When CuGaSe2 (I-42d) is measured, the formation enthalpy is -316.6 kJ/mol.
Q: What does revPBE+D3 give for chalcopyrite CuGaSe<sub>2</sub>?
A: The ΔE<sub>f</sub> is -0.4 eV per atom.

Task: estimate the HSE06+D3 result for EuBiW<sub>2</sub>O<sub>9</sub> (Pnma, #62).
Answer: ΔE<sub>f</sub> -2.2 eV per atom

In experiments on BaF2 (Fm-3m), the static permittivity is 7.33 (cubic, at 2 MHz).
Task: estimate the PBE0 result for fluorite-type BaF<sub>2</sub>.
Answer: ε(0) 8

As measured, CsCaCl3 (Pm-3m) has a = 5.396 Å (perovskite).
Task: estimate the rVV10 result for cubic perovskite CsCaCl<sub>3</sub>.
Answer: a 5.381 angstrom

As measured, BiSBr (Pnma) has a formation enthalpy of -168 kJ/mol (give or take 0.02, at 298 K, from decomposition pressures).
Q: What does PBEsol give for demicheleite-(Br) (BiSBr) (Pnma, #62)?
A: The ΔE<sub>f</sub> is -0.6 eV per atom.

As measured, ZnSc2S4 (Fd-3m) has a band gap of 2.1 eV (spinel).
Task: estimate the G₀W₀@PBE result for ZnSc<sub>2</sub>S<sub>4</sub> thiospinel (on the r2SCAN structure).
Answer: computed band gap E<sub>g</sub> 1.9 eV

Q: What does G₀W₀@PBE give for Ga<sub>2</sub>Sn<sub>2</sub>S<sub>5</sub> (Pna2<sub>1</sub>, #33) (on the r2SCAN structure)?
A: The computed smallest direct gap is 2.55 eV.

As measured, FeNi3 (Pm-3m) has a = 3.552 Å (ordered Cu3Au type).
Q: What does PBEsol give for L12 FeNi<sub>3</sub>?
A: The a is 3.489 angstrom.

Measurements on ZrI3 (Pmmn) find a = 6.679, b = 12.594, c = 7.292 Å (293 K, diffraction, on the paper's own axes).
Q: What does LAK give for ZrI3 (Pmmn)?
A: The a is 6.798 angstrom, the unit-cell edge length b is 13.007 angstrom and the unit-cell parameter c is 7.521 angstrom.

Q: What does LAK give for RbCoF<sub>3</sub> (Pm-3m, #221)?
A: The volume is 14 Å^3/atom.

Experimentally, AuSe (C2/m) has a formation enthalpy of -8.36 kJ/mol (with 3–5% of the gold replaced by silver, at 298 K, by solid-state galvanic cells).
Q: What does BEEF-vdW give for AuSe (C2/m, #12)?
A: The ΔE<sub>f</sub> is -0.1 eV per atom.

In the lab, TiO2 (I41/amd) shows a volume of 11.17 Å³/atom (diffraction).
Task: estimate the MS2 result for anatase TiO<sub>2</sub> (I4<sub>1</sub>/amd, #141).
Answer: volume 11 Å^3/atom

Task: estimate the r2SCANh result for 2H-SnS2 (P-3m1).
Answer: highest vibrational frequency at Γ including longitudinal-transverse optical splitting 364 cm^-1

Task: estimate the HSE06+D3 result for cubic Cs<sub>2</sub>KMnF<sub>6</sub>.
Answer: computed band gap E<sub>g</sub> 3.7 eV

In the lab, Be2SiO4 (R-3) shows a refractive index of 1.654 (phenacite, at 589 nm, single listed index) and a size of the birefringence of 0.016 (phenakite, single crystal, at 589 nm).
Q: What does B3LYP give for Be2SiO4 (R-3) (remark: of the electrons alone, at long wavelengths)?
A: The refr. index is 1.64 and the refractive index anisotropy (Δn) is 0.0156.

Experiment gives CsDyZnTe3 (Cmcm) a band gap of 2.12 eV (approximate value).
Task: estimate the r2SCANh result for CsDyZnTe<sub>3</sub> (Cmcm, #63) (remark: 4f levels left out).
Answer: computed smallest direct gap 2.27 eV

Q: What does PBE0 give for CsSnI<sub>3</sub> (Pnma, #62) (remark: it relaxed far from the starting structure)?
A: The computed smallest direct gap is 1.82 eV.

As measured, Tl6SeI4 (P4/mnc) has a formation enthalpy of -609.7 kJ/mol (298 K, EMF).
Task: estimate the r2SCAN-L result for Tl<sub>6</sub>SeI<sub>4</sub> (P4/mnc, #128).
Answer: ΔE<sub>f</sub> -0.7 eV per atom

Measurements on LiSrAlF6 (P-31c) find a = 5.084, c = 10.21 Å (LiCaAlF6 type).
Q: What does LAK give for LiSrAlF<sub>6</sub> (P-31c, #163)?
A: The a is 5.058 angstrom and the unit-cell parameter c is 10.306 angstrom.

In experiments on AgCl (Fm-3m), a = 5.547 Å (sodium chloride structure).
Q: What does HSE06+D3 give for rock-salt AgCl (Fm-3m)?
A: The a is 5.491 angstrom.

In the lab, Cu2ZnSiS4 (Pmn21) shows a volume of 18.26 Å³/atom (296 K, diffraction).
Task: estimate the optB86b-vdW result for wurtz-stannite Cu<sub>2</sub>ZnSiS<sub>4</sub>.
Answer: volume 18 Å^3/atom

Experiment gives VB2 (P6/mmm) a volume of 7.82 Å³/atom (diffraction).
Q: What does LAK give for AlB2-type VB<sub>2</sub>?
A: The volume is 8 Å^3/atom.

Q: What does RPBE give for LaCuOTe (P4/nmm, #129)?
A: The ΔE<sub>f</sub> is -1.8 eV per atom.

Measurements on WO2 (P21/c) find a volume of 11.09 Å³/atom (diffraction).
Task: estimate the vdW-DF-cx result for monoclinic WO<sub>2</sub>.
Answer: volume 11 Å^3/atom

When Mg2Ge (Fm-3m) is measured, the electronic permittivity is 13.9.
Task: estimate the HSEsol result for antifluorite Mg<sub>2</sub>Ge (Fm-3m, #225).
Answer: electronic part of the relative permittivity (ε<sub>el</sub>) 13.3

In the lab, Cu (Fm-3m) shows a volume of 11.58 Å³/atom (diffraction).
Task: estimate the r2SCAN+D4 result for Cu (Fm-3m).
Answer: volume 11 Å^3/atom

Q: What does r2SCAN give for cubic KTaO<sub>3</sub>?
A: The elastic stiffness coefficient c<sub>33</sub> is 468 GPa.

Measurements on NaSmP2S6 (P21/c) find a volume of 21.80 Å³/atom (diffraction).
Task: estimate the vdW-DF3-opt2 result for NaSmP2S6 (P21/c).
Answer: volume 22 Å^3/atom

When LiCl (Fm-3m) is measured, the band gap is 9.4 eV (NaCl structure).
Task: estimate the PBE0 result for rock-salt LiCl (Fm-3m) (on the r2SCAN structure).
Answer: computed smallest direct gap 8.50 eV

Q: What does r2SCAN+rVV10, corrected for spin-orbit coupling give for Cd<sub>4</sub>P<sub>2</sub>I<sub>3</sub> (Pbca, #61)?
A: The ΔE<sub>f</sub> is -0.4 eV per atom.

Task: estimate the HSE06+D3 result for BaGa<sub>2</sub>Si<sub>2</sub>O<sub>8</sub> (C2/c, #15) (remark: of the electrons alone, at long wavelengths).
Answer: refr. index 1.62 and refractive index anisotropy (Δn) 0.0189

Measurements on VCl3 (R-3) find a band gap of 2.08 eV (film, 1 layer, 4.3 K, scanning tunnelling spectroscopy).
Task: estimate the HSE06+D3 result for VCl<sub>3</sub> (R-3, #148).
Answer: computed band gap E<sub>g</sub> 2.5 eV